DFT results

Li2PbF6 [P-31m] by SevenNet-l3i5 (machine-learned potential) → enthalpy of formation -2.47 eV atom⁻¹
BaLa2Zn2 [Cmmm], on the lattice of BaCa2Zn2 by r2SCAN (remark: without LO-TO splitting) → top zone-centre optical mode 157 cm⁻¹
actinium zinc vanadium nitride AcZn2VN4 [#121] by MACE-MPA-0+D3(BJ) (machine-learned potential) → volume per atom 12.9 Å3/atom
SiC [#136] by r2SCAN+D4 → volume per atom 10.7 Å3/atom; vs experimental value: SiC (R3m): volume = 10.35 Å³/atom (diffraction)
lithium aluminum sulfide LiAlS2 [#166] by HSE06 → enthalpy of formation -1.19 eV atom⁻¹
AlB2P3 [#156], under 8 GPa by PBEsol → lowest zone-center optical phonon frequency (negative if imaginary) 94.21 cm⁻¹
CuLaGe2Si [#107] by optB88-vdW → computed VBM–CBM gap 0.00 eV
magnesium mercury oxide Mg7HgO8 [#47] by r2SCAN → volume per atom 10.0 Å3/atom
SnPtO4 [Fdd2] by r2SCAN → computed VBM–CBM gap 1.21 eV
calcium germanide CaGe [#63] by MACE-MPA-0 (machine-learned potential) → lowest zone-center optical phonon frequency (negative if imaginary) 78.99 cm⁻¹
L10 PtV by r2SCAN → shear sound speed (polycrystalline) 3.198 km/s, Debye temperature derived from elastic moduli 439.0 K
Hf2N [I41/amd] by PBEsol (remark: without LO-TO splitting) → top zone-centre optical mode 561 cm⁻¹